According to r2SCAN+U, NiBa2SbO6 [R-3m] has a mean atomic volume of 14 Å^3/atom. According to DFT (PBE), CoB [P2_13] has a mean atomic volume of 8 Å^3/atom. Experimentally, CoB (Pnma) has a volume of 7.86 Å³/atom (diffraction). According to r2SCAN+rVV10, ZnAcGe [P-6m2] has a ρ of 8.11 g/cm3, a cohesive energy of 3.93 eV atom⁻¹ and a density of states at the Fermi level of 0.456 per eV per atom. At the r2SCAN+rVV10 level, MgH2SO4F2 [P2_1/m] shows a ρ of 2.35 g/cm3, an energy above the lowest-energy combination of other phases of 43 meV atom⁻¹ and a cohesive energy of 4.26 eV atom⁻¹. At the DFT (PBE) level, GaNi3Nb2 [P6_3/mmc] shows a shear modulus μ of 88 GPa and a Young's modulus of 229 GPa. According to hybrid DFT (HSE06), RbGeBr3 [P2_12_12_1] has a computed E_g^dir of 3.88 eV. According to DFT (r2SCAN), Ba2Ca2Fe4O9 [P4/mmm] has a ρ of 5.31 g/cm3, an energy above the lowest-energy combination of other phases of 42 meV atom⁻¹ and a cohesive energy of 5.39 eV atom⁻¹. At the DFT (PBE) level, Na2MgSn [Cmcm] shows a computed band gap of 0.0 eV.